Computed values

RuIrCo in P3m1
functional: GGA-PBEsol
volume per atom: 12.7 Å^3/atom

MgO (magnesium oxide) in No. 123
functional: rev-vdW-DF2
volume per atom: 16.1 Å^3/atom
experiment: MgO (Fm-3m): volume 9.35 Å³/atom (300 K, diffraction)

Ti4CN3 in No. 47, (001) biaxial strain, ε = +3%
functional: GFN1-xTB (tight binding)
volume per atom: 9.7 Å^3/atom

zinc blende Sn0.5Ge0.5, (001) biaxial strain, ε = -3%
functional: PET-OMAD-S (machine-learned potential)
volume per atom: 27.7 Å^3/atom

BaSrTiNbO6 in F-43m
functional: GGA-PBEsol
volume per atom: 12.8 Å^3/atom

Ru2Nb3N5 in No. 166, P = 6 GPa
functional: GGA-PBE
volume per atom: 10.2 Å^3/atom

W3Al in No. 223
functional: PET-OMAD-S (machine-learned potential)
volume per atom: 15.2 Å^3/atom

stannite copper cadmium tin sulfide in No. 121, (001) biaxial strain, ε = +2.4%
functional: r²SCAN
volume per atom: 21.5 Å^3/atom

Ba3ZrTi2O9 in No. 99, P = 10 GPa
functional: rigid-ion Morse (force field)
volume per atom: 12.8 Å^3/atom

bcc gold
functional: EAM (force field)
volume per atom: 17.0 Å^3/atom
experiment: Au (Fm-3m): volume 16.96 Å³/atom (diffraction)

Sc2AlN3 in No. 164
functional: SevenNet-l3i5 (machine-learned potential)
volume per atom: 10.5 Å^3/atom

B6N5P in Cm, -2% biaxial strain in the (010) plane
functional: GFN1-xTB (tight binding)
volume per atom: 6.7 Å^3/atom

CrNbS2O10 in No. 75, +3% [100] uniaxial strain
functional: SevenNet-0 (machine-learned potential)
remark: doubtful: the cells may differ in a second way, such as a distortion that only some of them made, so their differences needn't come from the stated change
volume per atom: 12.3 Å^3/atom

InAlPAs in R3m, -1.5% biaxial strain in the (0001) plane
functional: SevenNet-l3i5 (machine-learned potential)
volume per atom: 24.2 Å^3/atom

RuCoPt2Si8 in No. 10, P = 2.5 GPa
functional: GGA-PBE
volume per atom: 14.9 Å^3/atom

ordered AlAs0.5Sb0.5 in No. 115
functional: PET-OMat-S (machine-learned potential)
volume per atom: 26.8 Å^3/atom